DFT results

crystal; symmetry; system; experiment; method; remark; result
Ge2Si; I-4m2; -2% biaxial strain in the (110) plane; -; r²SCAN; -; effective mass of electrons 0.27 m0
Te2W; -; 2D form, ε_yy = +4%, other strain components zero, y in-plane and ⊥ shortest lattice vector; -; GGA-PBE; -; "mean NN distance 2.760 Å; thickness d from the bottommost to the topmost atom 4.126 Å; smallest first-neighbour distance of tellurium 2.711 Å; longest center-to-vertex distance in the Te coordination polyhedron 2.907 Å"
S3SeW2; Pmm2, No. 25; +2% axial strain in the [001] direction; -; HSE06@PBE; -; calculated band gap E_g 1.29 eV
CuGaSeTe; P-6m2, No. 187; -; -; PBE+D3(BJ); -; volume per atom 24.5 Å³ per atom
LaNaO6Zr2; I-42m, No. 121; -; -; GGA-PBE; -; calculated smallest direct gap 3.802 eV
Cu2InScO4; P-3m1; on the lattice of Cu2InAlO4; -; r2SCANh; -; calculated band gap E_g 1.90 eV
θ-TaN; P-6m2; -2% biaxial strain in the (0001) plane; unstrained TaN (P-6m2): volume 10.78 Å³/atom (diffraction); LAK; -; volume per atom 10.7 Å³ per atom
MgCdZnO3; P-3m1; +1% biaxial strain in the (11-20) plane; -; GGA-PBE; -; calculated band gap E_g 0.97 eV
O7P2V2; P21/c, No. 14; -; -; r²SCAN; -; maximum spin magnetic moment on a single atom 2.660 μB
F2HLi; R-3m, No. 166; -; -; GGA-PBE; "doubtful; without LO-TO splitting"; top zone-centre optical mode 1633 1/cm
HfWTi2Si4; Pm; +1% uniaxial strain along [010]; -; PET-OMAD-S (machine-learned potential); -; "strain energy 1.047 meV atom⁻¹; stress along the uniaxial loading direction (positive for tension) 1.948 GPa"
Hf2N5Ti2Zr; Cm, No. 8; +2.4% biaxial strain parallel to (010), zero out-of-plane strain; -; GGA-PBE; -; calculated band gap E_g 0.00 eV
SnGeTe2; -; sheet, +4% biaxial strain in its plane; -; PET-MAD-S 1.6 (machine-learned potential); "doubtful: it relaxed to a cell whose proportions differ from the given one's by over 8%; without LO-TO splitting"; top zone-centre optical mode 191 1/cm
B2 RuTa; Pm-3m, No. 221; -; -; r²SCAN; doubtful: the cell is unstable against strain in DFT; "single-crystal elastic constant C11 106.1 GPa; single-crystal elastic constant C12 351.1 GPa; single-crystal elastic constant C44 87.77 GPa"
VMo2NiSi2; Pmma; -; -; GGA-PBE; -; calculated band gap E_g 0.00 eV
LiPSe2; C2/m, No. 12; -; -; WC; -; E_form -0.54 eV/atom